compound, space group, system, method, volume per atom [Å3/atom], expt.
SbTiNbO₆, "P1̄, triclinic", biaxially strained by +0.5% in the (001) plane, DFT (PBEsol), 12.2, -
TiZrN2, P-6m2, -, MACE-MPA-0 (machine-learned potential), 10.8, -
α-tungstic oxide, "P4/ncc, tetragonal", uniaxial strain ε = -1.5% along [110], CHGNet 0.3.0 (machine-learned potential), 14.2, unstrained WO3 (P4/ncc): volume = 13.74 Å³/atom (diffraction)
Li₂ZnOSe, "P4/mmm, tetragonal", uniaxial strain ε = +1.2% along [100], MACE-MPA-0 (machine-learned potential), 13.3, -
CoPd₃, "P4/mmm, tetragonal", pressure: 4 GPa, SevenNet-l3i5 (machine-learned potential), 14.2, -
CdZnO₂, "Cm, monoclinic", uniaxial strain ε = +1% along [010], PET-MAD-S 1.6 (machine-learned potential), 13.8, -
SnPt₂Sb₂Te₆, "R3m, rhombohedral", -, rev-vdW-DF2, 27.6, -
CdZnSeTe, "P3m1, trigonal", biaxially strained by +1.5% in the (112̄0) plane, DFT (PBE), 30.0, -
MgTiCo₆C₂, "P4/mmm, tetragonal", uniaxial strain ε = -1% along [100], DFT (PBEsol), 10.2, -
PbSrHf₂O₆, "P4/mmm, tetragonal", -, SevenNet-0 (machine-learned potential), 14.3, -
W₃MoSi₈, "C2/m, monoclinic", pressure: 5 GPa, DFT (PBE), 13.4, -
WMoN₂, "Pmm2, orthorhombic", biaxially strained by -1% in the (010) plane, SevenNet-0 (machine-learned potential), 10.3, -